Simulation summary

formula	space group	system	theory	remark	result	measured
NiInSn	F-43m, No. 216	-	PET-OMat-S (machine-learned potential)	-	V/N 20.2 Å^3/atom	-
Ru6Ir	P-3m1	-	GFN1-xTB (tight binding)	-	V/N 14.2 Å^3/atom	-
InSbO4	P-4m2	-	MACE-MPA-0 (machine-learned potential)	-	V/N 11.6 Å^3/atom	-
ordered Ga₀.₅Al₁.₅O₃	R3, No. 146	lattice fixed to that of ScAl₃O₆	r2SCAN	-	electron effective mass 0.37 m0	-
V₂MnFe	P4/mmm, No. 123	-	LDA	-	calculated electronic band gap 0.00 eV	-
delta′-NbN	P63/mmc	+2% uniaxial strain along [0001], other dimensions held	PBE	-	avg. NN distance rNN 2.231 Å; min. N–1NN distance 2.231 Å; maximum distance from N to its first-shell neighbors 2.231 Å	-
β-Si₃N₄	-	uniaxial strain ∥ [1-100]: -2%	CHGNet 0.3.0 (machine-learned potential)	without LO-TO splitting	highest phonon wavenumber at q = 0 (without LO–TO splitting) 951 1/cm	unstrained Si3N4 (P63/m): highest zone-centre phonon 1047 cm⁻¹ (Raman)
BiAlO₃	R-3c, No. 167	-	MACE-MPA-0+D3(BJ) (machine-learned potential)	-	formation enthalpy -2.32 eV/atom	-
ordered Ta₀.₂Nb₀.₈C	P-6m2, No. 187	lattice fixed to that of TaNb₄N₅	PBE	-	electronic density of states near the Fermi level (within about 0.2 eV) 0.755 states/eV per atom	-
ordered AlP₀.₄As₀.₄Sb₀.₂	R3m, No. 160	-	PET-OMAD-S (machine-learned potential)	-	G_Hill 34.09 GPa; Hill-averaged Young's modulus 87.70 GPa; elastic constant C11 117.2 GPa; elastic constant C12 47.10 GPa; elastic constant C13 38.01 GPa; elastic constant C33 134.5 GPa	-
TiIn₃N₄	Pm-3m, No. 221	-	PBE	-	formation enthalpy 0.03 eV/atom	-
Sb₂Se₃	Pnma, No. 62	-	PBE+D3(BJ)	doubtful: the k-points may have missed a band edge, or a crossing of bands	electron effective mass 0.50 m0	electron mass 2.2 m_e